HfZr [Pmma] by DFT-PBEsol => ρ(300 K) 38.1 uOhm cm
defect chalcopyrite HgAl$_2$Se$_4$ [I$\bar{4}$, #82] by r2SCAN+rVV10 => volume per atom 25.5 Å³ per atom; vs lab value: volume = 24.99 Å³/atom (diffraction)